[optB88-vdW] tungsten ditelluride, isolated sheet: calculated band-gap energy = 0.9 eV
[RPBE] NbNi3 (Pm-3m): calculated band-gap energy = 0.0 eV
[revTPSS] σ-AlTa2 (P4_2/mnm), at 7.5 GPa: calculated band-gap energy = 0.0 eV [lab value: AlTa2 (P42/mnm) at ambient pressure: band gap 0 eV (metallic, no gap)]
[mBJ] monoclinic Ta2AlLaO8 (C2): calculated band-gap energy = 4.8 eV
[PBE+D3] SnO2 (P6222): calculated band-gap energy = 1.9 eV [lab value: SnO2 (phase not stated): band gap 3.6 eV (bulk, approximate)]
[r2SCAN+rVV10] hexagonal indium monotelluride (P-6m2): calculated band-gap energy = 0.8 eV [lab value: InTe (I4/mcm): band gap 0.22 eV (polycrystal, optical absorption)]
[HSE06@PBE] AgSe (Pnma), on the lattice of AgTe: calculated band-gap energy = 1.1 eV
[DFT (PBE)] stannite-type silver zinc tin sulfide, shear strain of +3.6% between the [110] and [001] directions: calculated band-gap energy = 0.2 eV